Computed values

Ni5O6 [C2/m] by r2SCAN meta-GGA -> E_form -1.10 eV atom⁻¹
Sr4OS3 [Pmn2_1, No. 31] by r2SCAN meta-GGA -> E_form -2.40 eV atom⁻¹
312 MAX phase Ti3SnC2 by r2SCAN meta-GGA -> E_form -0.89 eV atom⁻¹
CsCu2Sc3Se6 [C2/m, No. 12] by r2SCAN meta-GGA -> E_form -1.51 eV atom⁻¹
Mn4FeGa3 [P-31m, No. 162] by r2SCAN meta-GGA -> E_form -0.18 eV atom⁻¹
ScAlSi [Cmcm, No. 63] by r2SCAN meta-GGA -> E_form -0.61 eV atom⁻¹
Sc3CuSi2 [Pnma] by r2SCAN meta-GGA -> E_form -0.70 eV atom⁻¹
Hf3RhC2 [P6_3/mmc, No. 194] by r2SCAN meta-GGA -> E_form -0.86 eV atom⁻¹
CaZn2 [Imma, No. 74] by r2SCAN meta-GGA -> E_form -0.32 eV atom⁻¹; vs experiment: formation enthalpy -22.5 kcal/mol (298 K)
ZrSi2-type HfGe2 by r2SCAN meta-GGA -> E_form -0.49 eV atom⁻¹
C49 TiSi2 by r2SCAN meta-GGA -> E_form -0.55 eV atom⁻¹; vs experiment: TiSi2 (Fddd): formation enthalpy -160 kJ/mol (mass spectrometry)
ZrGe [Pnma] by r2SCAN meta-GGA -> E_form -0.88 eV atom⁻¹
Hg3SiS2F6 [P-3m1] by r²SCAN+rVV10 -> E_form -1.99 eV atom⁻¹
Ag2SiTe3 [Imm2, No. 44] by r²SCAN+rVV10 -> E_form -0.04 eV atom⁻¹
Zr4MnCu [P4/mmm] by r2SCAN meta-GGA -> E_form -0.06 eV atom⁻¹
BaMg3Ge2 [C2/m] by r2SCAN meta-GGA -> E_form -0.46 eV atom⁻¹
Fe [Im-3m, No. 229], non-spin-polarized by r2SCAN meta-GGA -> E_form 1.05 eV atom⁻¹
Zn2SnSiN4 [Pmn2_1, No. 31] by r2SCAN meta-GGA -> E_form -0.51 eV atom⁻¹
FeCoB2 [P2_1/m, No. 11] by r2SCAN meta-GGA -> E_form -0.24 eV atom⁻¹
Nb3Te4 [P6_3/m, No. 176] by r2SCAN meta-GGA -> E_form -0.56 eV atom⁻¹
double perovskite Sr2AlSbO6 by r2SCAN meta-GGA -> E_form -2.79 eV atom⁻¹
MgB2O4 [C2/c, No. 15] by r2SCAN meta-GGA -> E_form -2.73 eV atom⁻¹
Be2Pb2AsP3 [C2, No. 5] by r2SCAN meta-GGA -> E_form -0.10 eV atom⁻¹
Zn3Se2S [Cc, No. 9] by r2SCAN meta-GGA -> E_form -0.89 eV atom⁻¹
Ruddlesden–Popper Ba3Sn2O7 by r2SCAN meta-GGA -> E_form -2.55 eV atom⁻¹
pyrochlore La2Hf2O7 [Fd-3m] by r2SCAN meta-GGA -> E_form -3.85 eV atom⁻¹
Mn2Fe3Al3 [Immm] by r2SCAN meta-GGA -> E_form -0.19 eV atom⁻¹
AlSiCN [P3m1] by r2SCAN meta-GGA -> E_form -0.93 eV atom⁻¹
Y3ScO6 [R-3] by r2SCAN meta-GGA -> E_form -3.87 eV atom⁻¹
Nb3Mo5 [Im-3m, No. 229] by r2SCAN meta-GGA -> E_form -0.11 eV atom⁻¹
MnNi2 [Immm, No. 71] by r2SCAN meta-GGA -> E_form -0.13 eV atom⁻¹
V6Ga2N [I4/mmm, No. 139] by r2SCAN meta-GGA -> E_form -0.54 eV atom⁻¹